{"compound": "CoPtCu2", "space_group": "Cmmm", "method": "EAM (force field)", "bulk modulus B0 [GPa]": 172}
{"compound": "Li2Cu2TiS4", "space_group": "I-42m", "method": "HSE06", "calculated VBM–CBM gap [eV]": 2.56}
{"compound": "LiNbO3-type TiFeO3", "system": "+2.4% uniaxial strain along [0001], other dimensions held", "method": "PBE", "maximum site-projected spin moment [Bohr magnetons]": 3.318, "strain energy per atom [meV/atom]": 4.541, "axial stress under uniaxial loading (tensile positive) [GPa]": 5.614, "observed": "unstrained TiFeO3 (R-3): ordered moment 4 μB (for Fe, approximate, neutron diffraction)"}
{"compound": "Ga5In3N8", "space_group": "P3m1", "method": "r²SCAN", "harmonic average of the effective mass of holes over crystal directions [m0]": 0.454}
{"compound": "Cd3HgZnS5", "space_group": "Cm", "method": "PBE", "harmonic average of the effective mass of holes over crystal directions [m0]": 0.287}
{"compound": "GeSi2C3", "space_group": "P63mc", "method": "PBEsol", "Debye temperature from elastic constants [K]": 952.7}
{"compound": "Pb2HfTiO6", "space_group": "Fm-3m", "system": "+1% biaxial strain in the (001) plane", "method": "r²SCAN", "volume per atom [Å3/atom]": 13.2}
{"compound": "MnBN2", "space_group": "P-3m1", "system": "at 8 GPa", "method": "TPSS", "remark": "doubtful", "net magnetic moment μ [μB per atom]": 0.17}
{"compound": "Al3BSb4", "space_group": "P-43m", "system": "-3% uniaxial strain along [001], other dimensions held", "method": "PBE", "strain energy per atom [meV/atom]": 6.872, "axial stress under uniaxial loading (tensile positive) [GPa]": -2.755}
{"compound": "wurtzite MgTe", "space_group": "P63mc", "system": "+1% biaxial strain in the (11-20) plane", "method": "SCAN", "strain energy per atom [meV/atom]": 1.195, "average in-plane normal stress (+ tensile, − compressive) [GPa]": 0.594}
{"compound": "strontium titanium trioxide (SrTiO3)", "space_group": "R3m", "method": "WC", "remark": "doubtful", "calculated minimum direct band gap [eV]": 2.201, "observed": "SrTiO3 (cubic perovskite, Pm-3m): smallest direct gap 3.75 eV (Γ-Γ)"}
{"compound": "Nb3GeO8", "space_group": "P4/mmm", "method": "MACE-MPA-0 (machine-learned potential)", "remark": "without LO-TO splitting", "ω_max(Γ) [cm^-1]": 585}
{"compound": "Pd5InAs", "space_group": "P4/mmm", "system": "+3% biaxial strain in the (001) plane, other dimensions held", "method": "LDA", "calculated VBM–CBM gap [eV]": 0.00}
{"compound": "InAl2N3", "space_group": "Cc", "system": "-2.25% biaxial strain in the (001) plane, other dimensions held", "method": "PBE", "remark": "doubtful", "harmonic average of the effective mass of holes over crystal directions [m0]": 0.818}
{"compound": "Li2CuTeS3I", "space_group": "Cm", "method": "PBE", "remark": "doubtful", "length of lattice vector c [Å]": 5.802}
{"compound": "BaHfGe", "space_group": "P4/nmm", "method": "PBE", "average DOS within approximately ±0.2 eV of the Fermi level [states/eV per atom]": 1.247}
{"compound": "Al3PAs2", "space_group": "Imm2", "method": "PBE+D3", "remark": "doubtful", "electron effective mass [m0]": 0.32}
{"compound": "HfZr3S8", "space_group": "I-42m", "method": "GFN1-xTB (tight binding)", "volume per atom [Å3/atom]": 21.0}
{"compound": "rock-salt AgCl", "space_group": "Fm-3m", "system": "+3% biaxial strain in the (110) plane", "method": "PBE", "volumetric mass density [g/cm3]": 5.314, "mean nearest-neighbour distance [Å]": 2.789, "smallest first-neighbour distance of silver [Å]": 2.789, "longest Ag bond length in the first coordination shell [Å]": 2.887, "(110) out-of-plane strain [%]": -4.128, "observed": "unstrained AgCl (cerargyrite, Fm-3m): density 5.55 g/cm³ (298 K)"}
{"compound": "InGa3N4", "space_group": "P3m1", "method": "PBE", "harmonic average of the effective mass of holes over crystal directions [m0]": 0.420}
{"compound": "GaSc3O6", "space_group": "R3", "system": "+1% biaxial strain in the (0001) plane", "method": "PET-OMAD-S (machine-learned potential)", "strain energy per atom [meV/atom]": 2.573, "average in-plane normal stress (+ tensile, − compressive) [GPa]": 3.736}
{"compound": "t-zirconium(IV) oxide", "method": "LDA", "remark": "without LO-TO splitting", "ω_max(Γ) [cm^-1]": 661, "observed": "highest zone-centre phonon 648 cm⁻¹ (tetragonal, powder, Raman spectroscopy)"}
{"compound": "YIn2Al2N5", "space_group": "Cm", "system": "-2% uniaxial strain along [010]", "method": "PBE", "longest Al bond length in the first coordination shell [Å]": 1.971, "average strain perpendicular to the loading direction [%]": 0.561}
{"compound": "Sc2Ge2Se2S3", "space_group": "P3m1", "system": "-0.5% biaxial strain in the (0001) plane", "method": "LDA", "calculated minimum direct band gap [eV]": 0.737}